[DFT (PBEsol)] Heusler Co2MnGa [Fm-3m], uniaxial [110] strain of -1.6%: net magnetic moment μ = 1.0 μ_B/atom [measured: unstrained Co2MnGa (L21 full Heusler (Cu2MnAl type), Fm-3m): saturation moment per atom 1.012 μB (magnetometry)]
[LAK] Nb4B2TiSe [P-6m2]: electronic density of states near the Fermi level (within about 0.2 eV) = 0.682 states/eV per atom
[DFT (r2SCAN)] YScCO [P63mc], with the lattice vectors of YAlCO: 50th-percentile optical transition energy = 4.551 eV
[SevenNet-0 (machine-learned potential)] FePtPd3Ir3 [Pmm2]: bulk elastic modulus = 205 GPa
[SevenNet-l3i5 (machine-learned potential)] NbWMo2Rh2 [Imm2]: lowest zone-center optical phonon frequency (negative if imaginary) = -69.57 cm⁻¹
[hybrid DFT (HSE06)] InS [Pnnm], sheared by +3.38% between the [010] and [100] axes: strong-absorption onset (α = 10 μm⁻¹) = 2.609 eV, spectral reflectance at 589 nm = 26.33 %, index of refraction at 589 nm = 3.108, optical extinction coefficient at a wavelength of 589 nm = 0.000, index of refraction at 193 nm = 1.860, optical extinction coefficient at a wavelength of 193 nm = 2.030
[hybrid DFT (HSE06)] MnFe3 [Pmma], uniaxial strain ∥ [100]: +4.5%, transverse dimensions constant: electronic density of states near the Fermi level (within about 0.2 eV) = 0.372 states/eV per atom, electron spin polarization in an energy window around EF = -50.43 %, largest local spin magnetic moment μ_spin = 3.650 μB
[DFT (r2SCAN)] Be8HfZr3 [Fmmm]: formation energy = -0.2 eV per atom